In experiments on unstrained CrSi2 (P6222), the smallest direct gap is 0.67 eV (optical absorption). HSE gives C40 CrSi2 (+2% uniaxial deformation along [11-20], cell otherwise fixed) a calculated lowest direct bandgap of 1.593 eV, a strain-induced change in total energy of 6.093 meV per atom and a uniaxial stress (+ tensile, − compressive) of 8.556 GPa.
HSE06+D3(BJ) gives Zr2S3Se [C2/m] a calculated lowest direct bandgap of 1.394 eV.
HSE predicts that RuMg2H6 [Fm-3m, no. 225] (3 GPa) has a calculated lowest direct bandgap of 4.603 eV.
HSE12 gives NbY3O7 [Pnma, no. 62] (keeping the La3NbO7 lattice) a calculated lowest direct bandgap of 4.854 eV.
HSE12 predicts that Li5PO [P4/mmm, no. 123] has a calculated lowest direct bandgap of 2.431 eV and a harmonic average of the effective mass of holes over crystal directions of 0.369 m_e.
PBE0@PBE predicts that B2S3 [P3121, no. 152] has a calculated lowest direct bandgap of 3.842 eV.
CAM-B3LYP predicts that C2H4FNS [P-1] (at 1 GPa) has a calculated lowest direct bandgap of 7.313 eV.
Experiment gives CdTiO3 (Pnma) a band gap of 2.8 eV (powder, diffuse reflectance). HSE gives CdTiO3 [Pnma] a calculated lowest direct bandgap of 3.695 eV and a median optical transition energy E_med of 6.927 eV.
LAK gives Ga3AlPAs2Sb [P1, no. 1] a calculated lowest direct bandgap of 1.446 eV.
GW (G0W0@r2SCAN) predicts that C18H10Te2 [P21/c, no. 14] has a calculated lowest direct bandgap of 3.676 eV.
Experiment gives VLiO3 (C2/c) a band gap of 3.1 eV (powder, 295 K, diffuse reflectance). r2SCANh gives VLiO3 [R-3, no. 148] a calculated lowest direct bandgap of 3.892 eV and a median optical transition energy E_med of 7.091 eV.
LDA+U predicts that VS2 [Pa-3, no. 205] (AFM ↑↑↓↓) has a calculated lowest direct bandgap of 0.989 eV.
mBJ predicts that Cd6S2SeTe3 [P3m1, no. 156] ((10-10) in-plane biaxial strain of -2.4%) has a calculated lowest direct bandgap of 1.169 eV.
TPSS predicts that ZnMg3CsSbAs2 [Pmm2, no. 25] has a calculated lowest direct bandgap of 0.795 eV.
HSE predicts that MoMg3N4 [Pmn21, no. 31] ((010) in-plane biaxial strain of -0.75%) has a calculated lowest direct bandgap of 4.405 eV, a strain-induced change in total energy of 0.998 meV per atom and a mean in-plane stress (negative in compression) of -1.529 GPa.
HSE predicts that Ca4Bi4O8IBr3 [Cm] (-0.5% biaxial strain in the (010) plane) has a calculated lowest direct bandgap of 4.402 eV.
r²SCAN predicts that Al4PbBaSe4Te4 [C222, no. 21] (keeping the BaCaAl4Se4Te4 lattice) has a calculated lowest direct bandgap of 2.423 eV.
QSGW predicts that TiSnBa2O6 [Fm-3m, no. 225] (under uniaxial strain of -4.5% in the [110] direction) has a calculated lowest direct bandgap of 5.755 eV.
HSE12 gives TiNBr [R-3m] (+0.75% biaxial strain in the (0001) plane) a calculated lowest direct bandgap of 2.696 eV.
In experiments on W0.5Mo0.5S2 (alloy, P63/mmc), the smallest direct gap is 1.86 eV (300 K, A exciton transition energy, exciton binding not added). LDA predicts that ordered W0.5Mo0.5S2 [Cmm2, no. 35] has a calculated lowest direct bandgap of 1.649 eV.
HSE gives Al5InAs3P3 [P3m1, no. 156] (under uniaxial strain of -1.5% in the [11-20] direction) a calculated lowest direct bandgap of 1.964 eV, a harmonic average of the effective mass of holes over crystal directions of 0.316 m_e, a strain-induced change in total energy of 1.916 meV per atom and a uniaxial stress (+ tensile, − compressive) of -1.821 GPa.
DD-r2SCANH predicts that VTlBa2O6 [R-3, no. 148] has a calculated lowest direct bandgap of 3.163 eV.
r²SCAN gives In3Al4P4As3 [R3m] (at 1.5 GPa) a calculated lowest direct bandgap of 1.320 eV.
GGA-PBEsol predicts that Al2In3B3P8 [P222, no. 16] (+2% biaxial strain in (010), no Poisson relaxation) has a calculated lowest direct bandgap of 0.579 eV.
rVV10 predicts that CH3N3O2S [P-1, no. 2] (under uniaxial strain of +1% in the [001] direction) has a calculated lowest direct bandgap of 3.910 eV.
LDA predicts that Ge3SeTe2 [I4/mmm, no. 139] has a calculated lowest direct bandgap of 0.164 eV.
LDA predicts that Cd4Ba2Si3GeO14 [Pm, no. 6] has a calculated lowest direct bandgap of 2.431 eV.
Experiment gives In2O3 (Ia-3) an optical gap of 3.75 eV (direct, undoped). HSE predicts that In2O3 [C2/m, no. 12] has a calculated lowest direct bandgap of 2.168 eV.
evGW0@r2SCAN predicts that MgCaRb2Sb2 [P-4m2, no. 115] has a calculated lowest direct bandgap of 2.267 eV.
HSE predicts that PbZr2SrBa2O9 [P-3m1, no. 164] has a calculated lowest direct bandgap of 4.961 eV and a harmonic average of the effective mass of holes over crystal directions of 1.200 m_e.
rev-vdW-DF2 gives BaSrSbBr [R3m] (on the lattice of BaSrSbI) a calculated lowest direct bandgap of 0.871 eV.
GW (G0W0@r2SCAN) gives ordered In0.25Sc0.75N [R3m, no. 160] ((0001) in-plane biaxial strain of +2.4%) a calculated lowest direct bandgap of 2.584 eV.